First-principles data

## V3O5 in P2/c
r²SCAN+U+rVV10 results
volume: 10.2 Å³/atom
experiment: volume 10.24 Å³/atom (diffraction)

## antifluorite Be2C
r²SCAN+rVV10 results
volume: 6.7 Å³/atom
experiment: volume 6.77 Å³/atom (diffraction)

## Zr4SiTe2 in Pnma
DFT (r2SCAN) results
volume: 22.1 Å³/atom

## Sm3Cu4Ge4 in Immm, No. 71
DFT (r2SCAN) results
volume: 18.2 Å³/atom

## GdThSb2 in R-3m, No. 166
r²SCAN+rVV10 results
volume: 31.1 Å³/atom

## Bi2Sb2S3 in R-3m, No. 166, no spin
r²SCAN+D4 results
volume: 28.0 Å³/atom

## Sc3Zr2N4 in R-3m, No. 166
DFT (r2SCAN) results
volume: 13.2 Å³/atom

## Sc5MgAl4 in P4/mmm
DFT (r2SCAN) results
volume: 19.9 Å³/atom